Simulation summary

SnGe2Pb2 [#44]; optPBE-vdW; formation energy: 0.20 eV/atom
Rb2AgInBr4 [#10]; MACE-MPA-0 (machine-learned potential); formation energy: -1.22 eV/atom
ZnAlPSe [#160]; PBEsol; formation energy: -0.61 eV/atom
magnesium germanium diarsenide [#122]; HSE06; formation energy: -0.35 eV/atom
Zn3In3As2PTe3 [Cm]; r2SCAN+SOC; formation energy: -0.46 eV/atom
LaSnC [#129]; LDA; formation energy: 0.35 eV/atom
CaGaIn5 [#123]; PBEsol; formation energy: -0.17 eV/atom
Ba3GaO5 [#140]; r2SCAN; formation energy: -2.50 eV/atom
Hf5Ta [#189]; PBEsol; formation energy: 0.09 eV/atom
BaAu2P2 [#139]; AM05 (remark: doubtful: it includes the strain energy of another functional's geometry); formation energy: -0.49 eV/atom
MgSc2C [#166]; MACE-MPA-0 (machine-learned potential); formation energy: -0.40 eV/atom
W2Mo3C5 [#187]; HSE06 (remark: doubtful: it includes the strain energy of another functional's geometry); formation energy: -0.19 eV/atom
GaBP2 [Pmc21]; r2SCAN; formation energy: -0.32 eV/atom
SnGe4 [#160]; PBEsol; formation energy: 0.04 eV/atom
ZrLiAg [#129]; LDA; formation energy: -0.01 eV/atom
titanium monoaluminide [#11]; HSE06 (remark: doubtful: it includes the strain energy of another functional's geometry); formation energy: -0.40 eV/atom; vs lab value: TiAl (P4/mmm): formation enthalpy = -72.7 kJ/mol
CuAu2AsSe4 [#121]; TM; formation energy: 0.16 eV/atom
NbAuZn [Cmcm]; PBEsol; formation energy: 0.01 eV/atom
ZnHg2Cu3 [#164]; HSE06; formation energy: 0.03 eV/atom
LaCoZn [#187]; HSE06 (remark: doubtful: a missing or small moment may come from starting with too little spin, or none); formation energy: 0.17 eV/atom
ZrTi5Ga2N2 [#38]; HSE06; formation energy: -1.14 eV/atom
Nb5W3 [#123]; PET-OMAD-S (machine-learned potential); formation energy: -0.03 eV/atom
Cu2Pb3GeAs6 [#1]; HSE06; formation energy: 0.04 eV/atom
BaGeSi [#187]; vdW-DF3-opt2; formation energy: -0.44 eV/atom
Rb2Mg3SiAs4 [C222]; PET-OMat-S (machine-learned potential); formation energy: -0.54 eV/atom
Ba2GeSe4 [#11]; r2SCAN-L; formation energy: -1.52 eV/atom
Ca2CoPt3 [#12]; LDA (remark: doubtful: it includes the strain energy of another functional's geometry); formation energy: -0.77 eV/atom
CaPbO2S [#99]; SevenNet-l3i5 (machine-learned potential); formation energy: -1.46 eV/atom
inverse spinel dicadmium stannate [#74]; r2SCAN+D3(BJ)-ATM; formation energy: -1.55 eV/atom
Zn6S3SeTe2 [P3m1]; LDA (remark: doubtful: it includes the strain energy of another functional's geometry); formation energy: -0.62 eV/atom
BaAu2 [#191]; MS-B86bl; formation energy: -0.74 eV/atom
Cu2Al2TeSeS2 [P1]; SOGGA; formation energy: -0.56 eV/atom